Calculated properties

crystal; space group; system; functional; remark; cell volume per atom [Å3/atom]; experiment
CuCo3; P4/mmm, No. 123; -; HSE06; -; 12; -
YCu3B2; P6/mmm; -; PET-OMat-S (machine-learned potential); -; 12; -
ordered CdS0.75Se0.25; I4/mmm, No. 139; +1% uniaxial strain along [100]; HSE06; -; 21; -
Al2Ga5NAs6; R3m, No. 160; -; PET-OMAD-S+D3(BJ) (machine-learned potential); -; 20; -
AlGaNP; R3m, No. 160; at 6 GPa; MACE-MPA-0 (machine-learned potential); -; 15; -
ordered In0.5Ga0.5S; Cm, No. 8; -; r²SCAN+rVV10; -; 22; -
ZrS3; P21/m; -; rev-vdW-DF2; -; 21; -
Pb3Sn2Se4Te; R3m; -; PBEsol; -; 28; -
TaVSn; Imma; -; OFR2; -; 17; -
Hf3BN2; Immm; -2.25% biaxial strain in the (001) plane; TM; -; 12; -
Rh2MnTa; P4/mmm, No. 123; -; HSE06; doubtful: it relaxed to a cell whose proportions differ from the given one's by over 8%; 15; -
Zn4AgInLa6; I4/mmm, No. 139; -2.4% uniaxial strain along [001]; HSE12; -; 28; -
PtRb2S2; Immm, No. 71; -; PBEsol; -; 26; volume = 26.33 Å³/atom (diffraction)
HgCd3SSeTe2; Cm, No. 8; -; r²SCAN; -; 31; -
BI3; P63/m; at 8 GPa; r²SCAN+D4; -; 27; BI3 (P63/m) at ambient pressure: volume = 38.96 Å³/atom (diffraction)
Fe2La2O3S2; I4/mmm, No. 139; -; HSE06; -; 16; -
NiBaPF; P4/nmm, No. 129; -; WC; -; 18; -
RbSe; Immm, No. 71; -; PET-MAD-S 1.6 (machine-learned potential); -; 42; -
BiSc2AsO6; R3m, No. 160; -; optB88-vdW; -; 15; -
Sc4YLa3S12; Pm, No. 6; -; PBEsol; -; 22; -
BiCaO2Cl; P2_1/m, No. 11; -; PBEsol+D3(BJ); -; 19; -
InAlHg4Sr2Si2; C2, No. 5; -; vdW-DF-C09; -; 23; -
Ga2InB2As5; R3m, No. 160; at 6 GPa; r²SCAN; -; 19; -
Rb4Au4Se2TeS; Imm2; -; r²SCAN; -; 34; -
InAgZr; F-43m, No. 216; -; r²SCAN; -; 23; -
InSbTe2; Cm, No. 8; -; PET-OMAD-S (machine-learned potential); -; 31; -
Pt3Al; Pm-3m; -2.25% uniaxial strain along [111]; r²SCAN+SOC; -; 15; -
ZnMg4S3Se2; R3m, No. 160; -0.5% biaxial strain in the (0001) plane; vdW-DF-cx; -; 24; -
SrCaMgAsP; Cmc21; -; PBEsol; -; 25; -
As3P; P-3m1, No. 164; -; optPBE-vdW; -; 26; -
Zn5BeS6; P3m1, No. 156; -; HSE06; -; 19; -
PtHf3Se8; P-3m1, No. 164; +0.8% biaxial strain in the (0001) plane; rVV10; -; 25; -